DFT results

According to MACE-MPA-0 (machine-learned potential), U2CoC2 (space group I4/mmm, No. 139) (remark: without LO-TO splitting) has an ω_max(Γ) of 551 cm-1.
According to HSE, Mo2CrNbN4 (space group P-3m1, No. 164) has a density of states N(E) averaged over approximately E_F ± 0.2 eV of 0.275 states/eV per atom, a Hill shear modulus of 238.6 GPa, a Hill-averaged Young's modulus of 580.8 GPa, an elastic stiffness coefficient c11 of 636.1 GPa, an elastic stiffness coefficient c12 of 210.9 GPa and an elastic stiffness coefficient c13 of 152.4 GPa.
At the GGA-PBEsol level, YAg2Ga2 (space group I4/mmm, No. 139) (remark: without LO-TO splitting) shows an ω_max(Γ) of 257 cm-1.
At the r²SCAN level, Ge2Si11C (space group Imm2) (at 6 GPa) shows a volume per atom of 17.8 Å³ per atom.
According to DFT-LDA, C18H12AuS12 (space group P-1, No. 2) has a formation energy of 0.06 eV per atom.
According to r²SCAN, DyInCu3Au (space group R3m, No. 160) (remark: doubtful) has a density of states N(E) averaged over approximately E_F ± 0.2 eV of 0.848 states/eV per atom.
According to r²SCAN, ZrNbGaC (space group P3m1, No. 156) (P3m1-ordered, unlike-pair fraction 33%) has a density of 7.090 g/cm³, an average nearest-neighbor distance ⟨d_NN⟩ of 2.391 Å, a lattice parameter a of 3.214 Å and a c lattice constant of 27.84 Å.
At the rev-vdW-DF2 level, monoclinic benzene (C6H6) shows a calculated lowest direct band-gap energy E_dir of 4.356 eV.
At the PET-MAD-S 1.6 (machine-learned potential) level, Rh4CuAl3 (space group R-3m, No. 166) (remark: without LO-TO splitting) shows an ω_max(Γ) of 341 cm-1.
According to rVV10, SbPS (space group P4/nmm) has a formation energy of 0.09 eV per atom.
At the TPSS level, SrPtBr6 (space group R-3) (remark: doubtful: it includes the strain energy of another functional's geometry) shows a formation energy of -0.97 eV per atom.
According to MACE-MPA-0 (machine-learned potential), Mg2PtSn (space group Cmc21) has a softest optical mode frequency at q = 0 (negative if unstable) of 53.60 cm-1.
According to r²SCAN, TiW2Ga3 (space group Cmmm, No. 65) (remark: doubtful) has a Hill shear modulus of 47.31 GPa, a Hill-averaged Young's modulus of 130.2 GPa, a ν_VRH of 0.376, a longitudinal sound velocity v_l (polycrystalline) of 4.579 km/s, an isotropic aggregate V_S of 2.044 km/s and a Debye temperature Θ_D from the average sound velocity of 276.7 K.
At the r²SCAN level, SrCa2As2 (space group P-3m1) shows a Debye temperature Θ_D from the average sound velocity of 274.6 K.
At the HSE level, PbAl2SnO6 (space group P4/mmm, No. 123) (remark: doubtful: it includes the strain energy of another functional's geometry) shows a formation energy of -1.86 eV per atom.
According to r²SCAN, ordered PbHf0.25Zr0.75S3 (space group Pm, No. 6) has a formation energy of -1.37 eV per atom.
At the TASK level, Na2ZnSiTe4 (space group I-4, No. 82) (at 2 GPa) shows a m_h* (harmonic average over directions) of 0.484 mₑ.
At the r²SCAN level, CrIr2 (space group C2/m) shows a volume per atom of 13.3 Å³ per atom.
According to GGA-PBEsol, Ba2Ag4InSn3 (space group P-4m2, No. 115) (remark: without LO-TO splitting) has an ω_max(Γ) of 160 cm-1.
At the GGA-PBEsol level, Fe2Co3 (space group R-3m, No. 166) shows a density of states N(E) averaged over approximately E_F ± 0.2 eV of 0.870 states/eV per atom, a spin polarization near the Fermi level of -62.78 % and a highest spin moment of any atom of 2.630 μB.
According to r²SCAN, Mn2Co4AlGe (space group P4/mmm) (+3% uniaxial strain along [001]) has a mean transverse strain ε_trans of -0.966 %.
According to WC, CaAuBi (space group P63/mmc, No. 194) (at 4 GPa) has a volume per atom of 24.4 Å³ per atom. In the lab, CaAuBi (F-43m) at ambient pressure shows a volume of 26.80 Å³/atom (diffraction).
According to r²SCAN, Sr2CuZn2Sb3 (space group P63/mmc) (at 1 GPa) has a volume per atom of 26.3 Å³ per atom.
According to HSE06+D3, AgAuCl4 (space group C2/m) (+1.5% uniaxial strain along [001]) has a longest center-to-vertex distance in the Ag coordination polyhedron of 2.699 Å and a mean transverse strain ε_trans of -0.433 %.